{"formula": "rhombohedral Ti7C6", "sg": "R-3", "xc": "DFT (PBEsol)", "net magnetic moment μ [μB/atom]": 0.0}
{"formula": "orthorhombic CaSc2Te4", "sg": "Pnma", "case": "(100) slab", "xc": "DFT (r2SCAN)", "ionization energy [eV]": 4.8}
{"formula": "monoclinic CsAsS2", "sg": "C2/m", "xc": "hybrid DFT (HSE06)", "calculated band gap [eV]": 1.8}
{"formula": "Cs2ZrSnTe4", "sg": "Pbcm", "xc": "r2SCAN+rVV10", "atomic volume [Å^3/atom]": 38}
{"formula": "rhombohedral Na2TaNbO6", "sg": "R3", "xc": "DFT (r2SCAN)", "crystal density [g/cm^3]": 5.39, "energy relative to the most stable decomposition products [meV per atom]": 16, "energy of cohesion [eV per atom]": 6.16}
{"formula": "monoclinic RhPtSi2", "sg": "P21/m", "xc": "DFT (r2SCAN)", "shear modulus [GPa]": 102, "Young's modulus (Y) [GPa]": 261}
{"formula": "rhombohedral Sc2TeS2", "sg": "R-3m", "xc": "hybrid DFT (HSE06)", "calculated band gap [eV]": 1.8}
{"formula": "hexagonal beryllium tungstate", "sg": "P6422", "xc": "hybrid DFT (HSE06)", "ΔHf [eV per atom]": -2.4}
{"formula": "monoclinic lanthanum tantalate", "sg": "C2/c", "xc": "a fit to the RPA's screening (on r2SCAN's bands)", "screening wave vector [Å⁻¹]": 1.41}
{"formula": "LN-type zinc metatitanate", "xc": "DFT (r2SCAN)", "net magnetic moment μ [μB/atom]": 0.0}
{"formula": "LiSc7Ta4WC9F6", "sg": "Cm", "xc": "DFT (r2SCAN)", "crystal density [g/cm^3]": 7.18, "energy relative to the most stable decomposition products [meV per atom]": 9, "energy of cohesion [eV per atom]": 6.90, "DOS at the Fermi level [per eV per atom]": 0.07}
{"formula": "hexagonal LaNb3O6", "sg": "P63/mcm", "xc": "DFT (r2SCAN)", "weighted surface energy of the Wulff shape [J/m^2]": 1.74, "area fraction of the dominant facet family in the Wulff shape [%]": 28, "equilibrium morphology flatness": 1.07, "Wulff shape elongation": 1, "equilibrium crystal shape (ECS) sphericity Ψ": 0.96, "formation energy of a 5 nm nanoparticle [eV per atom]": -2.802}
{"formula": "orthorhombic SrBiO2Cl", "sg": "Cmcm", "experiment": "band gap = 3.5 eV (powder)", "xc": "r2SCAN+rVV10", "calculated band gap [eV]": 3.8}
{"formula": "SrCd2As2", "sg": "P-3m1", "xc": "r2SCAN+rVV10", "shear modulus [GPa]": 32, "Young's modulus (Y) [GPa]": 81}
{"formula": "triclinic TiSi15Se16S16", "sg": "P1", "xc": "hybrid DFT (HSE06)", "calculated band gap [eV]": 2.8}
{"formula": "orthorhombic ScTaC2", "sg": "Pnma", "xc": "DFT (r2SCAN)", "atomic volume [Å^3/atom]": 12}